Calculated properties

| formula | symmetry | system | experiment | method | remark | result |
|---|---|---|---|---|---|---|
| HfPdNiAl | P-3m1 | - | - | optPBE-vdW | - | formation energy -0.72 eV/atom |
| C10H2F2O2S2 | C2/c | - | - | optB88-vdW | - | theoretical minimum direct band gap 1.025 eV |
| Hf7Ni6 | R-3m | - | - | r2SCAN | - | calculated density 12.82 g/cm³; avg. NN distance rNN 2.637 Å; unit-cell parameter a 5.108 Å; c-axis length 27.55 Å; average Hf-site bond length (first coordination sphere) 2.960 Å |
| CaZrSeO6 | P312 | (11-20) biaxial strain, ε = -0.8% | - | HSE06 | - | strain perpendicular to the (11-20) plane 0.576 % |
| Zr2FeAl3 | R-3m | parallel spin alignment | - | LDA | - | total magnetic moment per atom 0.17 μB/atom |
| FeNi4Zn3 | P4/mmm | ε_biax = +2% in the (001) plane, all other strains zero | - | PBEsol | - | average DOS within approximately ±0.2 eV of the Fermi level 0.553 states/eV per atom; spin polarisation near the Fermi level -34.45 %; highest spin moment of any atom 2.685 Bohr magnetons; magneto-crystalline anisotropy energy per atom (positive values indicate an easy axis) 0.008 meV/atom; uniaxial magnetocrystalline anisotropy constant Ku (positive for easy axis) 0.114 MJ/m³; mL (most magnetic element) 0.066 Bohr magnetons |
| Sr2SiO4 | I4/mmm | - | - | LDA | - | theoretical Eg 4.12 eV |
| Pb4CdS3Se2 | R3m | +0.75% biaxial strain in the (11-20) plane | - | r2SCAN | - | ΔE vs. the undeformed cell 0.674 meV/atom; average in-plane normal stress (+ tensile, − compressive) 0.598 GPa |
| Na2InGaTe4 | Pmm2 | - | - | HSE06 | - | calculated density 4.244 g/cm³; avg. NN distance rNN 2.784 Å |
| Ge3Si3C2 | Pm | - | - | r2SCAN | - | minimum distance from C to its nearest neighbors 1.581 Å; longest center-to-vertex distance in the C coordination polyhedron 1.581 Å |
| MnFe2CoNi | Fmm2 | under uniaxial strain of +2% in the [010] direction | - | HSE12s | - | average DOS within approximately ±0.2 eV of the Fermi level 0.271 states/eV per atom; spin polarisation near the Fermi level -19.20 %; highest spin moment of any atom 3.744 Bohr magnetons |
| Bi2OS2 | P4/nmm | pressurized to 4 GPa | - | HSE06+D3 | - | volume per atom 20.4 Å³/atom |
| ordered YSc0.5Ga0.5N2 | Cmmm | - | - | LDA | - | theoretical Eg 0.46 eV |
| SrAgO2 | Cmmm | - | - | HSE06 | doubtful: it includes the strain energy of another functional's geometry | formation energy -1.37 eV/atom |
| ordered Ba0.5Sr0.5MgIn3 | C222 | (001) biaxial strain, ε = -1.5% | - | r2SCAN | - | longest center-to-vertex distance in the Ba coordination polyhedron 3.922 Å; strain perpendicular to the (001) plane 1.008 % |
| ordered Zr0.5Ti0.5Se2 | P2/m | under uniaxial strain of -3% in the [010] direction | unstrained Zr0.5Ti0.5Se2 (P2/m): volume = 23.13 Å³/atom (diffraction) | vdW-DF3-opt2 | - | volume per atom 22.7 Å³/atom |
| Cr2Ru | Fd-3m | - | - | r2SCAN | - | volume per atom 12.0 Å³/atom |
| Sr2Cu6Sn | C2/m | - | - | HSE06 | - | average DOS within approximately ±0.2 eV of the Fermi level 0.308 states/eV per atom |
| BaCaO2 | P4/nmm | - | - | PBEsol | - | threshold energy for strong absorption (10 per micrometer) 4.074 eV; reflectivity R(λ = 589 nm) 13.58 %; refractive index at 589 nm 2.167; k at 589 nm 0.000; refractive index at 193 nm 2.510; k at 193 nm 1.456 |
| Pb3F4Br2 | P-3m1 | - | - | CAM-B3LYP | - | theoretical minimum direct band gap 7.252 eV |
| Ba2Cu6In | P-3m1 | at the lattice parameters of Ba2Ag6In | - | PBEsol | - | reflectivity R(λ = 589 nm) 61.38 %; refractive index at 589 nm 1.962; k at 589 nm 3.398; refractive index at 193 nm 0.799; k at 193 nm 1.326 |
| Li2BaSiSe4 | I-42m | - | - | rSCAN | doubtful: it includes the strain energy of another functional's geometry | formation energy -1.40 eV/atom |
| Ca3Cd2As4 | C2/m | - | - | HSE06 | - | theoretical Eg 0.00 eV |
| Ti2RuCoSb2 | R3m | - | - | BEEF-vdW | - | volume per atom 18.4 Å³/atom |
| TiCo2Si6 | P-3m1 | (11-20) biaxial strain, ε = -3% | - | r2SCAN | doubtful | ΔE vs. the undeformed cell 24.28 meV/atom |
| PbGe3 | R3m | - | - | PET-OMAD-S (machine-learned potential) | - | elastic constant C44 18.79 GPa; Poisson's ratio from the Hill-averaged bulk and shear moduli 0.309; vL (polycrystal) 3.437 km/s; vt (polycrystal) 1.807 km/s; θD from elastic constants 200.3 K |
| Pt6GaGe | I-42m | -1.6% biaxial strain in the (001) plane | - | HISS+SOC | - | theoretical Eg 0.00 eV |
| B2PAs | I-42d | +0.8% uniaxial strain along [001] | - | GFN1-xTB (tight binding) | - | conduction-band effective mass 0.40 m0 |
| YGe | F-43m | - | - | PBEsol | - | formation energy 0.16 eV/atom |
| Sr2Pt6Sn | C2/m | - | - | PET-OMat-S (machine-learned potential) | - | formation energy -0.64 eV/atom |
| MnN | I4/mmm | (001) biaxial strain, ε = +1% | unstrained MnN (theta-MnN, tetragonally distorted NaCl type, I4/mmm): ordered moment = 3.3 μB (for Mn, 300 K, neutron powder diffraction) | HSE06 | - | average DOS within approximately ±0.4 eV of the Fermi level 0.203 states/eV per atom; highest spin moment of any atom 3.579 Bohr magnetons |
| Pb5ZnSTe5 | P3m1 | - | - | PBEsol | - | hole effective mass mh* harmonically averaged over directions 0.843 m0 |